Calculated properties

Formula, Symmetry, Case, lab value, Theory, Remark, Result
cubic PtCu3, "Pm-3m, #221", "biaxially strained by +2.4% in the (001) plane, cell otherwise fixed", -, SevenNet-0 (machine-learned potential), without LO-TO splitting, highest-frequency Γ mode without LO–TO splitting 193 cm⁻¹
trigonal TiTa2Mo6, "P-31m, #162", -, -, PBEsol, -, C44 105.9 GPa; polycrystalline Poisson's ratio ν (Hill average) 0.333; vL (polycrystal) 5.633 km s⁻¹; transverse elastic wave velocity in the polycrystal 2.819 km s⁻¹; elastic-constant Debye temperature TD 375.4 K
Al4BP5, R3m, -, -, r2SCAN, -, a-axis lattice constant 3.752 Å; cell parameter along the c axis 46.40 Å; theoretical density 2.409 g/cm3; mean NN distance 2.250 Å
trigonal WNb3Se4Te4, "P3m1, #156", -, -, r2SCAN+rVV10, -, atomic volume 24.2 Å3/atom
trigonal GeSn2C3, "P3m1, #156", -, -, r2SCAN, -, static dielectric constant 12.4
rhombohedral AgNa2BiBr6, "R3, #146", same cell size and shape as KNa2BiBr6, -, r2SCAN, -, mean NN distance 2.945 Å; average distance from the Ag site to its 6 nearest neighbors 2.980 Å
cubic In2MnZnF6, "Fm-3m, #225", (110) in-plane biaxial strain of -2%, -, r2SCAN, without LO-TO splitting, highest-frequency Γ mode without LO–TO splitting 487 cm⁻¹
orthorhombic BaGa2Te4, "Cccm, #66", -, -, DD-PBE0, -, theoretical E_gap 1.35 eV
TaIr2Cu, I4/mmm, +0.8% biaxial strain in the (001) plane, -, BLYP, -, density of states N(E) averaged over approximately EF ± 0.2 eV 0.498 states/eV per atom; average Fermi velocity 5.402 10⁵ m/s; strain energy per atom 0.961 meV atom⁻¹; average in-plane stress (tensile positive) 1.387 GPa
hcp Cd, -, -, volume 21.59 Å³/atom (diffraction), r2SCAN, -, atomic volume 22.0 Å3/atom
rhombohedral SnSi8C, "R3m, #160", -, -, BEEF-vdW, -, density of states N(E) averaged over approximately EF ± 0.2 eV 0.097 states/eV per atom
Mo3W2Al, P4/mmm, -, -, HSE06, -, enthalpy of formation 0.02 eV atom⁻¹